Simulation summary

| compound | symmetry | system | measured | method | remark | result |
|---|---|---|---|---|---|---|
| Sc4InYN6 | Cm | - | - | vdW-DF-cx | - | theoretical band gap 0.47 eV |
| Pb2SeTe | R-3m | - | - | GGA-PBEsol | - | theoretical density 8.363 g/cm^3; average nearest-neighbor distance 3.102 Å; a 4.434 Å; length of lattice vector c 21.72 Å; average Pb-site bond length (6 nearest neighbors) 3.137 Å |
| R8 silicon | R3̄ | -2% biaxial strain in the (0001) plane | - | SCC-DFTB (tight binding) | - | elastic strain energy 9.656 meV per atom; average in-plane stress (tensile positive) -4.327 GPa |
| cubic SrTiO3 | Pm-3m | +0.8% uniaxial strain along [110] | unstrained SrTiO3 (Pm-3m): volume 11.85 Å³/atom (diffraction) | GGA-PBEsol | - | volume per atom 11.8 Å³ per atom |
| Cu₂CdSnO₄ | C2/m | -1.5% biaxial strain in the (001) plane | - | r²SCAN | - | maximum first-shell bond length around tin 2.104 Å; εzz (z normal to the (001) plane) 1.636 % |
| W₃MoS₈ | P6̄m2 | - | - | GGA-PBE | doubtful: it includes the strain energy of another functional's geometry | formation energy -0.86 eV/atom |
| NbWO₄ | Pmn2₁ | +4.5% shear strain between [100] and [001] | - | r²SCAN | - | average nearest-neighbor distance 1.986 Å; minimum first-shell distance around O 1.963 Å; maximum first-shell bond length around oxygen 2.088 Å |
| B2NAs | P-6m2 | - | - | LDA | - | volume per atom 12.7 Å³ per atom |
| NiWO₄ (nickel tungstate) | P2/c | +1.5% uniaxial strain along [001] | NiWO4 (P2/c): ordered moment 2.25 μB (for Ni, by neutron diffraction, on a single crystal) | GGA-PBEsol | - | largest on-site spin moment 1.540 Bohr magnetons; elastic strain energy 1.626 meV per atom; uniaxial normal stress (compression negative) 3.564 GPa |
| diaspore (HAlO₂) | - | - | volume 7.38 Å³/atom (diffraction) | MACE-MPA-0+D3(BJ) (machine-learned potential) | - | volume per atom 7.4 Å³ per atom |
| Zn₃InAlO₆ | R3m | -1% biaxial strain in the (0001) plane | - | r²SCAN | - | theoretical minimum direct band gap 1.720 eV |
| Sn₄S₅Se₃ | R3m | - | - | PET-OMAD-S (machine-learned potential) | - | K0 38 GPa |
| 1T-TiS2 | P-3m1 | - | - | HSE06 | - | theoretical minimum direct band gap 1.097 eV |
| AuHgPbP2 | Cm | - | - | GGA-PBEsol | - | electronic density of states near the Fermi level (within about 0.2 eV) 0.343 states/eV per atom |
| Fe₂GeSi | P6̄m2 | +1% biaxial strain in the (0001) plane | unstrained FeSi0.5Ge0.5 (alloy, P213): saturation moment per atom 0.1 μB (polycrystal, spontaneous moment) | GGA-PBEsol | - | magnetic moment 0.55 μB/atom |
| W₄Ta₃ | I4mm | on the lattice of W4Mo3 | - | r²SCAN | - | theoretical band gap 0.00 eV |
| Bi2OTeCl2 | P-4m2 | - | - | r2SCAN+D3(BJ) | - | theoretical minimum direct band gap 1.120 eV |
| L10 PtFe | P4/mmm | - | ordered moment 2.8 μB (for Fe, by neutron diffraction, on a bulk sample) | vdW-DF-C09 | - | electronic density of states near the Fermi level (within about 0.2 eV) 0.675 states/eV per atom; average Fermi velocity 4.993 10⁵ m/s; spin polarization around the Fermi energy -42.16 %; largest on-site spin moment 2.910 Bohr magnetons |
| Sn₄S₇Se | Pm | - | - | PBE+D3(BJ) | - | theoretical band gap 0.84 eV |
| Ag2AlInTe4 | I-4 | +1.6% biaxial strain in the (001) plane | - | AM05 | - | theoretical band gap 0.64 eV |
| CdGeSTe | R3m | - | - | HSE06 | - | theoretical band gap 0.61 eV |
| Fe₅Co₄Ni | Cmmm | +2.4% biaxial strain in the (001) plane, other dimensions held | unstrained Fe5Co4Ni (alloy, Im-3m): saturation moment per atom 2.126 μB (300 K, VSM saturation at room temperature) | GGA-PBEsol | - | magnetic moment 2.14 μB/atom |
| ferruccite (NaBF4) | Cmcm | - | a = 6.837, b = 6.262, c = 6.792 Å (diffraction, on the paper's own axes), density 2.47 g/cm³ (293.15 K) | GGA-PBEsol | - | a 6.838 Å; cell length b 6.170 Å; length of lattice vector c 6.849 Å; theoretical density 2.524 g/cm^3; average nearest-neighbor distance 1.556 Å; minimum first-shell distance around F 1.404 Å |
| 8H-zinc sulfide | - | -4.5% biaxial strain in the (0001) plane | unstrained ZnS (8H, P63mc): band gap 3.83 eV | HSE06@PBE | - | theoretical band gap 3.33 eV |
| wurtzite tin carbide | - | -0.75% biaxial strain in the (0001) plane | - | GGA-PBE | - | εzz (z normal to the (0001) plane) 0.253 % |
| LuGaO₃ | P6₃/mmc | -0.5% biaxial strain in the (0001) plane | - | HSE06@PBE | - | theoretical band gap 4.45 eV |
| Zr₂CN | P4/mmm | +3% biaxial strain in the (100) plane, other dimensions held | - | GGA-PBE | - | lowest zone-centre optic mode frequency (negative when imaginary) 187.4 cm^-1 |
| CsKMnF₆ | F4̄3m | on the lattice of CsRbMnF6 | - | GGA-PBEsol | - | largest on-site spin moment 2.701 Bohr magnetons |
| RuNiCo2 | P4/mmm | - | - | PET-OMat-S (machine-learned potential) | - | K0 174 GPa |
| HfGeN₂ | C2/m | - | - | r²SCAN | doubtful | hole conductivity effective mass (directional harmonic mean) 0.267 m₀ |
| Al₄B₂N₃Sb₃ | P3m1 | - | - | revTPSS | doubtful: it includes the strain energy of another functional's geometry | formation energy -0.19 eV/atom |
| B₄PN₃ | P4̄3m | - | - | GGA-PBEsol | - | hole conductivity effective mass (directional harmonic mean) 0.412 m₀; Voigt–Reuss–Hill shear modulus 267.4 GPa; Young's modulus E in the Hill approximation 613.5 GPa; C11 578.1 GPa; C12 145.5 GPa |